DFT results

1. Mg₃ZnS₄ (P-43m): Boltzmann equation in r2SCAN+rVV10 ratio of coherence conductivity κ_c to total lattice thermal conductivity κ_L at 300 K (BTE with the r2SCAN functional) 1.43 %, ratio of maximum to minimum directional lattice thermal conductivity at 300 K from the Boltzmann transport equation with the r2SCAN functional 1.00, lattice thermal conductivity along the least conductive direction at 300 K (dispersion-corrected r2SCAN) 17.44 W/mK, ⟨Γ/ω⟩ (phonon BTE, r2SCAN, 300 K) 0.81 %, average lattice thermal conductivity at 300 K from the Boltzmann transport equation with r2SCAN 17.44 W/mK
2. Sr₃P₄ (Fdd2): Boltzmann equation in r2SCAN ratio of coherence conductivity κ_c to total lattice thermal conductivity κ_L at 300 K (BTE with the r2SCAN functional) 6.38 %, ratio of maximum to minimum directional lattice thermal conductivity at 300 K from the Boltzmann transport equation with the r2SCAN functional 1.27, worst-direction phonon thermal conductivity k_ph at 300 K (Boltzmann transport, r2SCAN) 2.03 W/mK, ⟨Γ/ω⟩ (phonon BTE, r2SCAN, 300 K) 2.24 %, average lattice thermal conductivity at 300 K from the Boltzmann transport equation with r2SCAN 2.33 W/mK
3. La6MoO12 (R-3): Boltzmann equation in r2SCAN ratio of coherence conductivity κ_c to total lattice thermal conductivity κ_L at 300 K (BTE with the r2SCAN functional) 14.00 %, ratio of maximum to minimum directional lattice thermal conductivity at 300 K from the Boltzmann transport equation with the r2SCAN functional 1.32, worst-direction phonon thermal conductivity k_ph at 300 K (Boltzmann transport, r2SCAN) 2.81 W/mK, ⟨Γ/ω⟩ (phonon BTE, r2SCAN, 300 K) 3.30 %, mean phonon thermal conductivity at 300 K calculated with the r2SCAN functional 3.1 W/mK
4. kochkarite (PbBi4Te7) (P-3m1): Boltzmann equation in r2SCAN+rVV10 ratio of coherence conductivity κ_c to total lattice thermal conductivity κ_L at 300 K (BTE with the r2SCAN functional) 11.97 %, ratio of maximum to minimum directional lattice thermal conductivity at 300 K from the Boltzmann transport equation with the r2SCAN functional 2.93, worst-direction phonon thermal conductivity k_ph at 300 K (Boltzmann transport, r2SCAN) 0.53 W/mK, ⟨Γ/ω⟩ (phonon BTE, r2SCAN, 300 K) 2.32 %, average lattice thermal conductivity at 300 K from the Boltzmann transport equation with r2SCAN 1.20 W/mK; vs lab value: thermal conductivity = 1.71 W/(m K) (in the basal plane, 295 K, less the electrons' part, phonon part of the measured thermal conductivity)
5. Mg₂In₂Se₄S (P-3m1): Boltzmann equation in r2SCAN+rVV10 ratio of coherence conductivity κ_c to total lattice thermal conductivity κ_L at 300 K (BTE with the r2SCAN functional) 6.29 %, mode-averaged phonon linewidth normalized by frequency at 300 K in r2SCAN with van der Waals corrections 5.5 %
6. SrAl9ZrO15(BO3) (P63): Boltzmann equation in r2SCAN ratio of coherence conductivity κ_c to total lattice thermal conductivity κ_L at 300 K (BTE with the r2SCAN functional) 14.45 %, ratio of maximum to minimum directional lattice thermal conductivity at 300 K from the Boltzmann transport equation with the r2SCAN functional 1.56, worst-direction phonon thermal conductivity k_ph at 300 K (Boltzmann transport, r2SCAN) 5.99 W/mK, mean fractional phonon linewidth ⟨Γ/ω⟩ at T = 300 K from r²SCAN 1.1 %, mean phonon thermal conductivity at 300 K calculated with the r2SCAN functional 7.11 W/mK
7. HfOSe (P2₁3): Boltzmann equation in r2SCAN ratio of coherence conductivity κ_c to total lattice thermal conductivity κ_L at 300 K (BTE with the r2SCAN functional) 1.20 %, ratio of maximum to minimum directional lattice thermal conductivity at 300 K from the Boltzmann transport equation with the r2SCAN functional 1.00, worst-direction phonon thermal conductivity k_ph at 300 K (Boltzmann transport, r2SCAN) 7.93 W/mK, ⟨Γ/ω⟩ (phonon BTE, r2SCAN, 300 K) 0.61 %, mean phonon thermal conductivity at 300 K calculated with the r2SCAN functional 7.93 W/mK
8. KNaMg₂Si₄O₁₀F₂ (C2/m): Boltzmann equation in r2SCAN ratio of coherence conductivity κ_c to total lattice thermal conductivity κ_L at 300 K (BTE with the r2SCAN functional) 9.62 %, ratio of maximum to minimum directional lattice thermal conductivity at 300 K from the Boltzmann transport equation with the r2SCAN functional 12.67, worst-direction phonon thermal conductivity k_ph at 300 K (Boltzmann transport, r2SCAN) 0.92 W/mK, ⟨Γ/ω⟩ (phonon BTE, r2SCAN, 300 K) 1.81 %, average lattice thermal conductivity at 300 K from the Boltzmann transport equation with r2SCAN 8.02 W/mK, average lattice thermal conductivity at 300 K for a grain size of 20 nm (r2SCAN) 5.24 W/mK
9. GaGeO₃ (P-31m): Boltzmann equation in r2SCAN ratio of coherence conductivity κ_c to total lattice thermal conductivity κ_L at 300 K (BTE with the r2SCAN functional) 1.18 %, ratio of maximum to minimum directional lattice thermal conductivity at 300 K from the Boltzmann transport equation with the r2SCAN functional 2.01, smallest principal value of the lattice thermal conductivity tensor at 300 K calculated with the r²SCAN functional 21.6 W/mK, ⟨Γ/ω⟩ (phonon BTE, r2SCAN, 300 K) 0.94 %, average lattice thermal conductivity at 300 K from the Boltzmann transport equation with r2SCAN 36.20 W/mK
10. olivine Mg₂SiO₄: Boltzmann equation in r2SCAN ratio of coherence conductivity κ_c to total lattice thermal conductivity κ_L at 300 K (BTE with the r2SCAN functional) 4.78 %, κ_L,max/κ_L,min (r2SCAN, 300 K) 2.14, smallest principal value of the lattice thermal conductivity tensor at 300 K calculated with the r²SCAN functional 6.54 W/mK, mean fractional phonon linewidth ⟨Γ/ω⟩ at T = 300 K from r²SCAN 1.2 %, average lattice thermal conductivity at 300 K from the Boltzmann transport equation with r2SCAN 10.86 W/mK; vs lab value: thermal conductivity = 3 W/(m K) (forsterite, ceramic, approximate typical value)
11. Cd₄Se₃S (Pmn2₁): Boltzmann equation in r2SCAN+rVV10 ratio of coherence conductivity κ_c to total lattice thermal conductivity κ_L at 300 K (BTE with the r2SCAN functional) 3.00 %, ratio of maximum to minimum directional lattice thermal conductivity at 300 K from the Boltzmann transport equation with the r2SCAN functional 1.13, worst-direction phonon thermal conductivity k_ph at 300 K (Boltzmann transport, r2SCAN) 4.41 W/mK, ⟨Γ/ω⟩ (phonon BTE, r2SCAN, 300 K) 2.50 %, average lattice thermal conductivity at 300 K from the Boltzmann transport equation with r2SCAN 4.67 W/mK
12. LaSnSbO₆ (P312): Boltzmann equation in r2SCAN ratio of coherence conductivity κ_c to total lattice thermal conductivity κ_L at 300 K (BTE with the r2SCAN functional) 2.14 %, ratio of maximum to minimum directional lattice thermal conductivity at 300 K from the Boltzmann transport equation with the r2SCAN functional 1.47, worst-direction phonon thermal conductivity k_ph at 300 K (Boltzmann transport, r2SCAN) 6.40 W/mK, ⟨Γ/ω⟩ (phonon BTE, r2SCAN, 300 K) 1.04 %, mean phonon thermal conductivity at 300 K calculated with the r2SCAN functional 8.41 W/mK
13. chalcopyrite AgInTe₂: Boltzmann equation in r2SCAN+rVV10 ratio of coherence conductivity κ_c to total lattice thermal conductivity κ_L at 300 K (BTE with the r2SCAN functional) 5.80 %, ratio of maximum to minimum directional lattice thermal conductivity at 300 K from the Boltzmann transport equation with the r2SCAN functional 1.11, worst-direction phonon thermal conductivity k_ph at 300 K (Boltzmann transport, r2SCAN) 1.53 W/mK, ⟨Γ/ω⟩ (phonon BTE, r2SCAN, 300 K) 5.02 %, average κ_lat (r2SCAN+vdW, 300 K) 1.58 W/mK; vs lab value: thermal conductivity = 1.55 W/(m K) (chalcopyrite)
14. MgCd₃S₄ (P-43m): Boltzmann equation in r2SCAN ratio of coherence conductivity κ_c to total lattice thermal conductivity κ_L at 300 K (BTE with the r2SCAN functional) 2.00 %, ratio of maximum to minimum directional lattice thermal conductivity at 300 K from the Boltzmann transport equation with the r2SCAN functional 1.00, smallest principal value of the lattice thermal conductivity tensor at 300 K calculated with the r²SCAN functional 8.84 W/mK, ⟨Γ/ω⟩ (phonon BTE, r2SCAN, 300 K) 1.40 %, average lattice thermal conductivity at 300 K from the Boltzmann transport equation with r2SCAN 8.84 W/mK
15. geikielite (MgTiO₃) (R-3): Boltzmann equation in r2SCAN ratio of coherence conductivity κ_c to total lattice thermal conductivity κ_L at 300 K (BTE with the r2SCAN functional) 5.00 %, ratio of maximum to minimum directional lattice thermal conductivity at 300 K from the Boltzmann transport equation with the r2SCAN functional 1.08, worst-direction phonon thermal conductivity k_ph at 300 K (Boltzmann transport, r2SCAN) 11.33 W/mK, ⟨Γ/ω⟩ (phonon BTE, r2SCAN, 300 K) 1.80 %, average lattice thermal conductivity at 300 K from the Boltzmann transport equation with r2SCAN 11.97 W/mK, average lattice thermal conductivity at 300 K for a grain size of 20 nm (r2SCAN) 4.84 W/mK; vs lab value: thermal conductivity = 6.7 W/(m K) (ceramic, 298 K, 1.7% porosity)
16. K₂SiN₂ (Ibam): Boltzmann equation in r2SCAN ratio of coherence conductivity κ_c to total lattice thermal conductivity κ_L at 300 K (BTE with the r2SCAN functional) 4.33 %, ratio of maximum to minimum directional lattice thermal conductivity at 300 K from the Boltzmann transport equation with the r2SCAN functional 15.06, worst-direction phonon thermal conductivity k_ph at 300 K (Boltzmann transport, r2SCAN) 1.21 W/mK, ⟨Γ/ω⟩ (phonon BTE, r2SCAN, 300 K) 3.23 %, mean phonon thermal conductivity at 300 K calculated with the r2SCAN functional 6.98 W/mK
17. Li₂SrSiTe₄ (I-42m): Boltzmann equation in r2SCAN+rVV10 ratio of coherence conductivity κ_c to total lattice thermal conductivity κ_L at 300 K (BTE with the r2SCAN functional) 6.04 %, ratio of maximum to minimum directional lattice thermal conductivity at 300 K from the Boltzmann transport equation with the r2SCAN functional 1.24, worst-direction phonon thermal conductivity k_ph at 300 K (Boltzmann transport, r2SCAN) 1.27 W/mK, ⟨Γ/ω⟩ (phonon BTE, r2SCAN, 300 K) 2.43 %, average lattice thermal conductivity at 300 K from the Boltzmann transport equation with r2SCAN 1.47 W/mK
18. YSc₃S₆ (P2₁/m): Boltzmann equation in r2SCAN+rVV10 ratio of coherence conductivity κ_c to total lattice thermal conductivity κ_L at 300 K (BTE with the r2SCAN functional) 9.55 %, ratio of maximum to minimum directional lattice thermal conductivity at 300 K from the Boltzmann transport equation with the r2SCAN functional 2.41, worst-direction phonon thermal conductivity k_ph at 300 K (Boltzmann transport, r2SCAN) 2.28 W/mK, ⟨Γ/ω⟩ (phonon BTE, r2SCAN, 300 K) 1.39 %, average lattice thermal conductivity at 300 K from the Boltzmann transport equation with r2SCAN 3.76 W/mK
19. BaCdAsF (P4/nmm): Boltzmann equation in r2SCAN+rVV10 ratio of coherence conductivity κ_c to total lattice thermal conductivity κ_L at 300 K (BTE with the r2SCAN functional) 2.78 %, ratio of maximum to minimum directional lattice thermal conductivity at 300 K from the Boltzmann transport equation with the r2SCAN functional 1.60, worst-direction phonon thermal conductivity k_ph at 300 K (Boltzmann transport, r2SCAN) 2.56 W/mK, ⟨Γ/ω⟩ (phonon BTE, r2SCAN, 300 K) 2.32 %, average κ_lat (r2SCAN+vdW, 300 K) 3.6 W/mK
20. Zn2SiO5 (Imm2): Boltzmann equation in r2SCAN ratio of coherence conductivity κ_c to total lattice thermal conductivity κ_L at 300 K (BTE with the r2SCAN functional) 3.79 %, κ_L,max/κ_L,min (r2SCAN, 300 K) 1.29, smallest principal value of the lattice thermal conductivity tensor at 300 K calculated with the r²SCAN functional 5.82 W/mK, mean fractional phonon linewidth ⟨Γ/ω⟩ at T = 300 K from r²SCAN 2.3 %, average lattice thermal conductivity at 300 K from the Boltzmann transport equation with r2SCAN 6.83 W/mK
21. In₂GeSe (I-42d): Boltzmann equation in r2SCAN+rVV10 ratio of coherence conductivity κ_c to total lattice thermal conductivity κ_L at 300 K (BTE with the r2SCAN functional) 1.69 %, ratio of maximum to minimum directional lattice thermal conductivity at 300 K from the Boltzmann transport equation with the r2SCAN functional 1.06, worst-direction phonon thermal conductivity k_ph at 300 K (Boltzmann transport, r2SCAN) 6.15 W/mK, ⟨Γ/ω⟩ (phonon BTE, r2SCAN, 300 K) 1.58 %, average κ_lat (r2SCAN+vdW, 300 K) 6.38 W/mK
22. BaSiO₃ (P2₁/c): Boltzmann equation in r2SCAN ratio of coherence conductivity κ_c to total lattice thermal conductivity κ_L at 300 K (BTE with the r2SCAN functional) 16.78 %, κ_L,max/κ_L,min (r2SCAN, 300 K) 1.17, smallest principal value of the lattice thermal conductivity tensor at 300 K calculated with the r²SCAN functional 1.60 W/mK, mean fractional phonon linewidth ⟨Γ/ω⟩ at T = 300 K from r²SCAN 2.4 %, average lattice thermal conductivity at 300 K from the Boltzmann transport equation with r2SCAN 1.74 W/mK
23. BaSb₂O₆ (P-31m): Boltzmann equation in r2SCAN ratio of coherence conductivity κ_c to total lattice thermal conductivity κ_L at 300 K (BTE with the r2SCAN functional) 2.26 %, κ_L,max/κ_L,min (r2SCAN, 300 K) 2.61, smallest principal value of the lattice thermal conductivity tensor at 300 K calculated with the r²SCAN functional 4.03 W/mK, mean fractional phonon linewidth ⟨Γ/ω⟩ at T = 300 K from r²SCAN 0.9 %, average lattice thermal conductivity at 300 K from the Boltzmann transport equation with r2SCAN 8.37 W/mK
24. MgCd2ZnO4 (Imma): Boltzmann equation in r2SCAN ratio of coherence conductivity κ_c to total lattice thermal conductivity κ_L at 300 K (BTE with the r2SCAN functional) 13.46 %, ratio of maximum to minimum directional lattice thermal conductivity at 300 K from the Boltzmann transport equation with the r2SCAN functional 1.13, worst-direction phonon thermal conductivity k_ph at 300 K (Boltzmann transport, r2SCAN) 4.70 W/mK, ⟨Γ/ω⟩ (phonon BTE, r2SCAN, 300 K) 4.95 %, mean phonon thermal conductivity at 300 K calculated with the r2SCAN functional 4.98 W/mK